Simulation summary

Cd3MgS4 (Amm2), uniaxially strained by -4.5% along [001]
functional: PET-OMat-S (machine-learned potential)
mean atomic volume: 25 A^3/atom

Hf3MgSr4O10 (I-4m2)
functional: CHGNet 0.3.0 (machine-learned potential)
mean atomic volume: 17 A^3/atom

TlTi3N (Pm-3m)
functional: DFT (r2SCAN)
mean atomic volume: 15 A^3/atom

ZrN (P63/mmc)
functional: SevenNet-l3i5 (machine-learned potential)
mean atomic volume: 12 A^3/atom
experimental value: ZrN (Fm-3m): volume 11.99 Å³/atom (diffraction)

manganese monotelluride (Fm-3m), spin-restricted
functional: DFT (PBE)
mean atomic volume: 19 A^3/atom
experimental value: MnTe (P63/mmc): volume 26.62 Å³/atom (diffraction)

Ga5In2As7 (P1), -1.2% (100) biaxial strain
functional: DFT (r2SCAN)
mean atomic volume: 24 A^3/atom

Zn8S7Se (P3m1), uniaxially strained by +3% along [0001]
functional: DFT-LDA
mean atomic volume: 19 A^3/atom

Pt2Ni2GeSi3 (Pm), -1.6% biaxial strain in the (100) plane
functional: DFT (PBE)
mean atomic volume: 14 A^3/atom

Pt5CoFe4 (P4/mmm)
functional: EAM (force field)
mean atomic volume: 13 A^3/atom

RuPtGa2 (P4/mmm)
functional: PET-OMat-S (machine-learned potential)
mean atomic volume: 14 A^3/atom

B2Nb2SO7 (Cm), -2% (010) biaxial strain
functional: PET-OMat-S (machine-learned potential)
mean atomic volume: 10 A^3/atom

AlNi6Cr (P4/mmm)
functional: DFT (PBE)
mean atomic volume: 11 A^3/atom